Calculated properties

Compound; Space group; Case; expt.; Method; Remark; Calculated band-gap energy [eV]
Ca2MgTeS2; Immm; -; -; DSH; -; 3.03
Hf3RhCu2; P4/mmm; (110) surface, 9.2 Å film; -; HSE06; -; 0.00
tetragonal CsO4OsRb(100); I-4; 16.6 Å thin film; -; r2SCAN; -; 1.29
orthorhombic IrPdYb; Imma; -; -; r2SCAN; 4f levels left out; 0.00
orthorhombic Br4CsLi2Rb; Imm2; -; -; PBEsol+D3; -; 4.26
LaAuIn; Pnma; (110) surface, 8.1 Å film; -; HSE06; -; 0.00
calcium dioxide; -; (001) slab, thickness ~14 Å, Sr replacing the outermost Ca atoms; -; HSE06; -; 3.11
HfFePtAl; F-43m; (110) surface, 10.9 Å film; -; HSE06; -; 0.00
orthorhombic CNaNpO5(100); Pmn2_1; 9.7 Å thin film; -; HSE06; -; 0.77
V2MoO6; P42/mnm; (100) surface, 4.7 Å film; -; HSE06; -; 0.61
monoclinic IrNiY2; P2_1/m; -; -; HISS+SOC; -; 0.00
tetragonal BCaCo2P(100); I4mm; 5.4 Å thin film; -; PBEsol+DMFT; -; 0.00
tetragonal AgCuIn2S4(100); I-42m; 14.1 Å thin film; -; vdW-DF3-opt2; -; 0.38
orthorhombic Hf2IrPd(001); Cmcm; 8.6 Å thin film; -; N12; -; 0.00
orthorhombic B4Co2Ta(001); Immm; 12.4 Å thin film; -; r²SCAN+rVV10; -; 0.00
tetragonal Br4Cs2I2Sn; I4/mmm; -; Br4Cs2I2Sn (alloy, Fm-3m): band gap = 1.63 eV (film, from diffuse reflectance spectra); HSE06; -; 1.97
cubic CoMn2Zn(110); F-43m; 6.0 Å thin film; -; r2SCAN; -; 0.00
tetragonal Ge3Sn(110); I-42d; d_slab = 8.3 Å, hydrogen termination; -; HSE06; -; 1.42
cubic BBi2Pd6(111); Fm-3m; 4.8 Å thin film; -; PBEsol; -; 0.00
tetragonal AlY2Zn(110); P4/mmm; 7.5 Å thin film; -; HSE12+SOC; -; 0.00
tetragonal AgAuHf; P4/mmm; -; -; HSE06; -; 0.00
cubic MgPdPtZr(110); F-43m; 9.2 Å thin film; -; HSE06; -; 0.00
monoclinic LuS6ScY2; C2/m; -; -; PBEsol; -; 0.47
cubic AuPSr(001); P2_13; 9.8 Å thin film; -; PBEsol+D3; -; 0.28